Simulation summary

formula & space group & case & theory & remark & highest Γ-point phonon frequency [cm-1] & measured \\
\hline
Li5Cl4Br & I4/mmm & at 12 GPa & r2SCAN+rVV10 & without LO-TO splitting & 465 & LiBr0.2Cl0.8 (alloy, Fm-3m): highest zone-centre phonon 189 cm⁻¹ (film, 295 K, far-infrared transmission minimum) \\
Ba$_4$PbSn$_5$O$_{15}$ & P4/mmm & - & MACE-MPA-0 (machine-learned potential) & without LO-TO splitting & 668 & - \\
Sn$_7$Si$_3$ & Imm2 & - & PET-OMAD-S (machine-learned potential) & without LO-TO splitting & 321 & - \\
GaIn$_2$PAs$_2$ & I$\bar{4}$m2 & - & PET-MAD-S 1.6 (machine-learned potential) & without LO-TO splitting & 310 & - \\
HfZrO$_4$ (hafnium zirconate) & P$\bar{4}$m2 & (001) in-plane biaxial strain of +4.5% & GGA-PBEsol & without LO-TO splitting & 624 & - \\
LuScAl$_2$O$_6$ & P4/mmm & - & SevenNet-0 (machine-learned potential) & without LO-TO splitting & 889 & - \\
RuCuAl & F-43m & -1.5% biaxial strain in the (111) plane & GGA-PBE & without LO-TO splitting & 280 & - \\
Au$_6$Cr$_2$O$_8$BrCl & P4mm & - & PET-OMat-S (machine-learned potential) & doubtful: it relaxed to a cell whose proportions differ from the given one's by over 8%; without LO-TO splitting & 848 & - \\
Ag2IBr & P4/nmm & - & GFN1-xTB (tight binding) & without LO-TO splitting & 134 & - \\
MnIn2O4 & Fd-3m & +1.5% biaxial strain in the (001) plane & r²SCAN & without LO-TO splitting & 572 & - \\
ZnSiO$_3$ (zinc metasilicate) & Pmn2$_1$ & - & r²SCAN & without LO-TO splitting & 1252 & - \\
CaTaCo$_5$Ni$_5$ & Cmm2 & - & MACE-MPA-0 (machine-learned potential) & without LO-TO splitting & 344 & - \\